First-principles data

With DFT (r2SCAN), we obtain for InOW in P-3, #147 a ρ of 10.47 g/cm3, an energy above the lowest-energy combination of other phases of 169 meV per atom, a crystal binding energy relative to isolated atoms of 5.28 eV per atom and a density of states at the Fermi level of 0.40 per eV per atom.
Calculations on TiMo6S8 in R-3 (double counting: fixed, bands: pbesol, kelvin: 600) with PBEsol+DMFT at 600 K with a fixed double counting, paramagnetic yield a DMFT gap in the paramagnetic phase of 0.0 eV, a mass enhancement m*/m from DFT+DMFT of 1.67, an electronic specific heat coefficient γ per formula unit from dynamical mean-field theory of 23.0 mJ/(mol K²), a largest PM-state long-lived site magnetic moment along one axis calculated with DMFT of 0.86 Bohr magnetons and a max. local √⟨m_z²⟩ (DMFT) of 1.71 Bohr magnetons.
With DFT (r2SCAN), we obtain for the (10-10) surface plane of H3Mo2Re2 in P-3m1, #164 a surface energy of 2.53 J/m2.
Calculations on Co2N3ScSr2 in C2/m, #12 with DFT (r2SCAN) yield a ΔH_f of -0.84 eV per atom.
Calculations on DyV8O12 in I41/amd with a study of an altermagnet's splitting in HSE06 (with r2SCAN+U's k-mesh correction) (remark: from a coarse k-mesh) yield a HSE06-calculated average altermagnetic (AM) splitting of opposite-spin bands of 0.129 eV.
Calculations on the (010) surface of Ru2WReO8 in Pnn2 with DFT (r2SCAN) yield a work function of 5.77 eV.
Calculations on C3Fe6Ge2Lu3Si in Cmcm, #63 with DFT (r2SCAN) yield a shear elastic modulus of 80 GPa and a tensile modulus of 202 GPa.
With hybrid DFT (HSE06), we obtain for Lu6MgO12Sn in R-3, #148 a ρ of 8.52 g/cm3 and an energy above the lowest-energy combination of other phases of 50 meV per atom.
With r2SCAN+rVV10, we obtain for Al3BiO6 in C2/m, #12 a volume of 11.7 Å³/atom.
With DFT (r2SCAN), we obtain for the (0001) surface plane of Si8Sr in P-3m1, #164 (same facet, different termination) a surface energy of 1.53 J/m2.
Calculations on Mn3MoN4 in P-43m, #215 with DFT (r2SCAN) yield a theoretical minimum direct band gap of 0.58 eV.
With DFT (r2SCAN), we obtain for Ca6TcO8 in Fm-3m a shear elastic modulus of 72 GPa and a tensile modulus of 179 GPa.
With DFT (r2SCAN), we obtain for Lu2HSe in P4/nmm a ΔH_f of -1.10 eV per atom.
Calculations on GaSbSe5Sn in P3m1, #156 with r2SCAN+rVV10 yield a ρ of 5.54 g/cm3, an energy above the lowest-energy combination of other phases of 53 meV per atom, a crystal binding energy relative to isolated atoms of 3.27 eV per atom and a density of states at the Fermi level of 0.16 per eV per atom.
Calculations on Pd21V4 in I4/m, #87 with DFT (r2SCAN) yield a volume of 14.7 Å³/atom.
Calculations on CoPd6Te in Fm-3m, #225 with DFT (r2SCAN) yield a volume of 15.4 Å³/atom.
Calculations on AlBe2CuFe2 in P4/mmm, #123 (double counting: fixed, bands: r2scan, kelvin: 600) with r2SCAN+DMFT at 600 K with a fixed double counting, paramagnetic yield a DMFT gap in the paramagnetic phase of 0.0 eV, a largest PM-state long-lived site magnetic moment along one axis calculated with DMFT of 1.34 Bohr magnetons and a max. local √⟨m_z²⟩ (DMFT) of 2.02 Bohr magnetons.
Calculations on HfSn3Ta2 in F222, #22 with DFT (r2SCAN) yield a ΔH_f of -0.18 eV per atom.
With DFT (r2SCAN), we obtain for AlB4Cr4 in Immm, #71 a shear elastic modulus of 215 GPa and a tensile modulus of 498 GPa.
With DFT (r2SCAN), we obtain for the (001) surface plane of Cr4FeNaS8 in Cm, #8 a surface energy of 0.34 J/m2.
Calculations on CsCl-type FeV with DFT (r2SCAN) yield a highest magnetic moment on any atom of 2.47 Bohr magnetons, a J_s of 0.38 T and an absolute spin polarisation at the Fermi level of 33 %. Experimentally, it has an ordered moment of 0.9 μB (for Fe, ordered alloy, sublattice average, slight atomic disorder, neutron diffraction) and a net moment of 0.41 μB/atom (roughly).
With DFT (r2SCAN), we obtain for Sc6Si in Cmcm, #63 (spin-restricted) a volume of 22.5 Å³/atom.
With DFT (r2SCAN), we obtain for C3Cr5Mg2 in P21/m, #11 a volume of 11.7 Å³/atom.
Calculations on Mg2Mo3O8 in P63mc with hybrid DFT (HSE06) yield a theoretical energy gap of 3.04 eV.